We ran r2SCAN on MgCo6P4 (P-6m2, #187) and found that its average volume per atom is 11.2 Å³ per atom. In the lab, it shows a volume of 11.62 Å³/atom (diffraction).

We ran r2SCAN on a random alloy of Nb1.5Ti1.5Se4 (P63/m) and found that its average volume per atom is 21.9 Å³ per atom.

When KTl2ReBr8 (P2/m, #10) is calculated with r²SCAN+rVV10, the average volume per atom is 33.0 Å³ per atom.

We ran r2SCAN on a random alloy of Bi0.875La0.125VO4 (I41/amd, #141) and found that its average volume per atom is 14.4 Å³ per atom.

We ran r2SCAN on β-trisilicon tetranitride and found that its average volume per atom is 10.4 Å³ per atom. As measured, it has a volume of 10.39 Å³/atom (200 K, diffraction).

When a random alloy of Sn0.133Zn0.867O (P63mc, #186) is calculated with r2SCAN (remark: The cell didn't keep the structure that is given, since its atoms moved up to 1.2 Å from their sites, so its values are those of a distorted form), the average volume per atom is 12.5 Å³ per atom.

We ran r2SCAN on TiMn2Pt (P4/mmm, #123) and found that its average volume per atom is 14.8 Å³ per atom.

We ran r2SCAN on ThRu2Ge2 (I4/mmm) and found that its average volume per atom is 18.2 Å³ per atom.

When Ga2AlTe3 (C2/m, #12) is calculated with r²SCAN+rVV10, the average volume per atom is 30.8 Å³ per atom.

When EuPtAs (I41md, #109) is calculated with r2SCAN, the average volume per atom is 22.2 Å³ per atom.

When a random alloy of Cr2.25Mo0.75Ge (Pm-3n, #223) is calculated with r2SCAN, the average volume per atom is 13.4 Å³ per atom.

When Y2GeI2 (R-3m) is calculated with r²SCAN+rVV10, the average volume per atom is 32.4 Å³ per atom.

We ran r²SCAN+rVV10 on Sr3Rh (Cmcm, #63) and found that its average volume per atom is 36.6 Å³ per atom.

When a random alloy of Ca0.369Mg0.631O (Fm-3m) is calculated with r2SCAN, the average volume per atom is 11.0 Å³ per atom.

When Nb2P4O15 (P21) is calculated with r2SCAN, the average volume per atom is 14.1 Å³ per atom. Measurements on Nb2P4O15 (P-1) find a volume of 13.70 Å³/atom (diffraction).

We ran r²SCAN+U+rVV10 on Mg3VCl8 (R-3m, #166) and found that its average volume per atom is 22.0 Å³ per atom.

We ran r²SCAN+rVV10 on a random alloy of Pb0.364Hg0.636Te (Cm, #8) (remark: The cell didn't keep the structure that is given, since its atoms moved up to 2.8 Å from their sites and it was strained by 33%, so its values are those of a distorted form; The semilocal gap was 0.11 eV narrower at other k-points than at the end members' valleys, so the gap is too wide by about that) and found that its average volume per atom is 33.8 Å³ per atom.

When Tb2SiCl2 (P-3m1, #164) is calculated with r²SCAN+rVV10, the average volume per atom is 26.1 Å³ per atom.

When BiInSe (Pnma, #62) is calculated with r²SCAN+rVV10, the average volume per atom is 30.7 Å³ per atom.

When Sn2SbTe (R3m, #160) is calculated with r²SCAN+rVV10, the average volume per atom is 31.0 Å³ per atom.

We ran r2SCAN on a random alloy of Ag0.25Ru0.75 (P63/mmc, #194) and found that its average volume per atom is 14.3 Å³ per atom.

When a random alloy of V0.25Mo0.75P4 (C2/c) is calculated with r2SCAN, the average volume per atom is 16.3 Å³ per atom.

When a random alloy of Zr0.25Hf0.75Se3 (P21/m, #11) is calculated with r²SCAN+rVV10, the average volume per atom is 23.7 Å³ per atom.

When Cd3BeO4 (Pmn21, #31) is calculated with r2SCAN, the average volume per atom is 13.2 Å³ per atom.

We ran r2SCAN on Ta2V2C3 (C2/m, #12) and found that its average volume per atom is 11.3 Å³ per atom.

We ran r²SCAN+U on a random alloy of Ca0.375La0.625VO3 (Pnma) and found that its average volume per atom is 11.6 Å³ per atom.

When a random alloy of Co0.5Rh0.5Ga (Pm-3m) is calculated with r2SCAN, the average volume per atom is 12.7 Å³ per atom.

When Li2PoBr6 (P-31m, #162) is calculated with r²SCAN+rVV10, the average volume per atom is 28.0 Å³ per atom.

When a random alloy of Al2.5In1.5C3 (R-3m) is calculated with r2SCAN, the average volume per atom is 13.5 Å³ per atom.

When a random alloy of Ni0.267V0.733B (Cmcm, #63) is calculated with r2SCAN, the average volume per atom is 8.8 Å³ per atom.

We ran r2SCAN on CuGa2O(SeO3)3 (Pmna, #53) and found that its average volume per atom is 13.2 Å³ per atom. Experimentally, it has a volume of 13.09 Å³/atom (173 K, diffraction).

When a random alloy of Co2Mn0.75Ti0.25Sn (Fm-3m, #225) is calculated with r2SCAN, the average volume per atom is 13.4 Å³ per atom.